DFT results

DFT-LDA run on HfSnPt2S8 (No. 10) (remark: doubtful: it relaxed to a cell whose proportions differ from the given one's by over 8%) finished: average volume per atom = 19.1 Å³ per atom
r²SCAN+D3(BJ)+SOC run on CBr3F (Pnma) finished: average volume per atom = 26.1 Å³ per atom
HSE06 hybrid DFT run on Au3Mg4 (No. 139), +1.2% equibiaxial strain in (110) finished: average volume per atom = 19.0 Å³ per atom
PET-OMat-S+D3(BJ) (machine-learned potential) run on C2H4O2SSe (No. 7), under 4.5 GPa pressure finished: average volume per atom = 9.7 Å³ per atom; vs expt.: C2H4O2SSe (Pc) at ambient pressure: volume = 11.87 Å³/atom (173 K, diffraction)
r²SCAN-L run on Sc2PdAg (No. 225) finished: average volume per atom = 19.0 Å³ per atom
r2SCAN meta-GGA run on ilmenite-type nickel titanate, +1% uniaxial deformation along [0001] finished: average volume per atom = 10.1 Å³ per atom; vs expt.: unstrained NiTiO3 (R-3): volume = 10.08 Å³/atom (diffraction)
r2SCAN meta-GGA run on ZrPd2NiSi4 (No. 6), +1.5% equibiaxial strain in (100) finished: average volume per atom = 15.0 Å³ per atom
optB88-vdW run on ZnPbSi4N2 (P-6m2) finished: average volume per atom = 16.9 Å³ per atom
DFT (PBEsol) run on wurtzite zinc telluride (No. 186) finished: average volume per atom = 28.0 Å³ per atom; vs expt.: volume = 27.59 Å³/atom (diffraction)
DFT (PBEsol) run on Ta5Nb3Mn4In4 (No. 107), under 7.5 GPa pressure finished: average volume per atom = 15.9 Å³ per atom
PET-OMAD-S+D3(BJ) (machine-learned potential) run on Li2SnI4 (P-1), P-1 order finished: average volume per atom = 29.6 Å³ per atom
MACE-MPA-0+D3(BJ) (machine-learned potential) run on C3S8 (No. 2) finished: average volume per atom = 20.1 Å³ per atom; vs expt.: volume = 20.98 Å³/atom (diffraction)
HSE06 hybrid DFT run on Cd2Hg3S5 (No. 160), +1.2% uniaxial deformation along [1-100] finished: average volume per atom = 26.0 Å³ per atom
MACE-MPA-0 (machine-learned potential) run on Si2GeO6 (No. 21) finished: average volume per atom = 14.8 Å³ per atom
rVV10 run on C34H22S4 (No. 12), under 1 GPa pressure finished: average volume per atom = 10.2 Å³ per atom; vs expt.: C34H22S4 (C2/m) at ambient pressure: volume = 11.16 Å³/atom (150 K, diffraction)
DFT (PBEsol) run on MgZrF6 (magnesium hexafluorozirconate) (No. 123), +1.6% equibiaxial strain in (001) finished: average volume per atom = 17.2 Å³ per atom
PET-OMat-S (machine-learned potential) run on FeCoRuGe (No. 160) finished: average volume per atom = 12.8 Å³ per atom
HSEsol run on CaLaNi4Ge4 (No. 123) finished: average volume per atom = 16.4 Å³ per atom
r2SCAN meta-GGA run on HfCoGe (No. 62), -1.2% equibiaxial strain in (001) finished: average volume per atom = 14.7 Å³ per atom
r2SCAN meta-GGA run on Ag3GeS4 (Pmn21) finished: average volume per atom = 22.3 Å³ per atom
r2SCAN meta-GGA run on InSeS (No. 14) finished: average volume per atom = 26.5 Å³ per atom
MACE-MPA-0 (machine-learned potential) run on Co2NiAg3 (P3m1), -1% biaxial strain in the (0001) plane finished: average volume per atom = 14.5 Å³ per atom
vdW-DF3-opt1 run on Hf2TaS5Te (P3m1) finished: average volume per atom = 21.9 Å³ per atom
DFT (PBEsol) run on Si5GeSn4 (No. 160), +1% equibiaxial strain in (10-10) finished: average volume per atom = 26.1 Å³ per atom
HSE06 hybrid DFT run on Ir4Pt6Ni2CuAu3 (No. 1) finished: average volume per atom = 14.6 Å³ per atom
PET-OMAD-S (machine-learned potential) run on LaBi3Mo4N12 (C2) finished: average volume per atom = 16.0 Å³ per atom
PET-OMAD-S (machine-learned potential) run on In4Sb3PS4 (No. 8) finished: average volume per atom = 25.1 Å³ per atom
DFT (PBEsol) run on Sb4Ta2O11 (No. 2), +1.5% equibiaxial strain in (001) finished: average volume per atom = 14.6 Å³ per atom
MACE-MPA-0 (machine-learned potential) run on Cu3PO4 (P-43m) finished: average volume per atom = 11.7 Å³ per atom
rVV10 run on HfFe2Al (No. 225) finished: average volume per atom = 13.8 Å³ per atom
WC run on KSnAs (No. 186), +2% equibiaxial strain in (10-10) finished: average volume per atom = 31.8 Å³ per atom; vs expt.: unstrained KSnAs (P63mc): volume = 31.13 Å³/atom (diffraction)
r2SCAN meta-GGA run on RhPd8 (No. 139), +0.75% equibiaxial strain in (001) finished: average volume per atom = 14.9 Å³ per atom